First-principles data

In experiments on KFeO2 (Pbca), the volume is 15.55 Å³/atom (diffraction). potassium monoferrite (P212121, no. 19) was studied in PBE+U, where its volume equals 17 Å³ per atom.
GdYCu2Te4 (Cccm, no. 66) was studied in r2SCAN meta-GGA, where its volume equals 29 Å³ per atom.
Ac2ThO4Br2 (P-3m1, no. 164) was studied in r2SCAN+rVV10, where its volume equals 22 Å³ per atom.
Within r2SCAN meta-GGA, La9Ni2Te8 (R-3m) is found to have a volume of 32 Å³ per atom.